First-principles data

| formula | symmetry | system | method | remark | volume [Å³/atom] | expt. |
|---|---|---|---|---|---|---|
| TaSi5C6 | P3m1 | -2.4% biaxial strain in the (11-20) plane | PBEsol | - | 10.6 | - |
| Al$_{2}$ZnP$_{2}$I$_{2}$ | C2, No. 5 | -1% biaxial strain in the (001) plane | PBE | - | 28.2 | - |
| MoNbS$_{4}$ | P-6m2, No. 187 | -1% uniaxial strain along [1-100] | PBE+D3(BJ) | - | 17.8 | - |
| t-zirconium dioxide | - | - | CHGNet 0.3.0 (machine-learned potential) | - | 11.7 | volume 11.13 Å³/atom (diffraction) |
| PtHfSi$_{2}$ | Pmn2$_{1}$, No. 31 | -1.5% biaxial strain in the (100) plane | PBE | - | 15.5 | - |
| WZrN$_{2}$ | P-3m1, No. 164 | - | PBE | - | 11.2 | - |
| In$_{2}$TeSe | R3m, No. 160 | - | PBE+D3(BJ) | - | 32.0 | - |
| Ni2In-type InCu$_{2}$ | - | at 6 GPa | PET-OMat-S (machine-learned potential) | - | 14.6 | - |
| NbTa$_{2}$AsO$_{10}$ | Pm, No. 6 | at 10 GPa | MACE-MPA-0 (machine-learned potential) | - | 13.1 | - |
| Ti$_{2}$ZrHfO$_{8}$ | C222, No. 21 | +2% uniaxial strain along [010] | PBEsol | - | 12.8 | - |
| Pd$_{3}$Ge | Pm-3m, No. 221 | - | PBEsol | - | 14.5 | - |
| B2NSb | P3m1 | - | LDA | - | 11.4 | - |
| Ga$_{4}$InP$_{5}$ | I-4m2, No. 119 | - | r2SCAN | - | 21.3 | - |
| GaB$_{5}$N$_{6}$ | P-62m, No. 189 | -1.6% biaxial strain in the (11-20) plane | GFN1-xTB (tight binding) | doubtful: it relaxed to a cell whose proportions differ from the given one's by over 8% | 10.3 | - |
| Zn2Ga2S5 | P-3m1 | - | LDA | - | 16.7 | - |
| Al$_{4}$GaInSb$_{6}$ | P3m1, No. 156 | - | PBE | - | 31.2 | - |